rhombohedral Al₃PdZr₂ (space group R-3m), +3% strain along [1-100], no Poisson relaxation by hybrid DFT (HSE06) (remark: without LO-TO splitting) => maximum zone-center phonon frequency (no LO-TO splitting) 424 1/cm
FeNiSi2 (space group P4/mmm) by MACE-MPA-0 (machine-learned potential) (remark: without LO-TO splitting) => maximum zone-center phonon frequency (no LO-TO splitting) 366 1/cm
trigonal GeIO₆Sc (space group P312), in the unit cell of ScPbIO₆ by WC (remark: without LO-TO splitting) => maximum zone-center phonon frequency (no LO-TO splitting) 549 1/cm
Al7As6Sb (space group R3m) by DFT (PBEsol) (remark: without LO-TO splitting) => maximum zone-center phonon frequency (no LO-TO splitting) 383 1/cm
orthorhombic CdCu₂S₂Se₂Si (space group Fmm2), at 0.5 GPa by SevenNet-l3i5 (machine-learned potential) (remark: without LO-TO splitting) => maximum zone-center phonon frequency (no LO-TO splitting) 446 1/cm
monoclinic ordered Al₀.₂₅In₀.₂₅Ga₀.₅Sb₀.₇₅As₀.₂₅ (space group Cm) by MACE-MPA-0 (machine-learned potential) (remark: without LO-TO splitting) => maximum zone-center phonon frequency (no LO-TO splitting) 310 1/cm
trigonal S₃SeTaW (space group P3m1) by rVV10 (remark: without LO-TO splitting) => maximum zone-center phonon frequency (no LO-TO splitting) 394 1/cm
galena (lead(II) sulfide), +1% strain along [110], no Poisson relaxation by DFT (PBEsol) (remark: without LO-TO splitting) => maximum zone-center phonon frequency (no LO-TO splitting) 63 1/cm [experiment: unstrained PbS (Fm-3m): highest zone-centre phonon 65 cm⁻¹ (at 300 K)]
orthorhombic O₅PbTi₂ (space group Pmmn), at 4.5 GPa by DFT (PBEsol) (remark: without LO-TO splitting) => maximum zone-center phonon frequency (no LO-TO splitting) 760 1/cm
W3S5Te (space group Cm) by rVV10 (remark: without LO-TO splitting) => maximum zone-center phonon frequency (no LO-TO splitting) 398 1/cm
orthorhombic Be₄CdS₂Se₃ (space group Imm2), -1.5% axial strain in the [010] direction by DFT (r2SCAN) (remark: without LO-TO splitting) => maximum zone-center phonon frequency (no LO-TO splitting) 607 1/cm
orthorhombic CN₃VW₃ (space group Amm2) by DFT (PBEsol) (remark: without LO-TO splitting) => maximum zone-center phonon frequency (no LO-TO splitting) 695 1/cm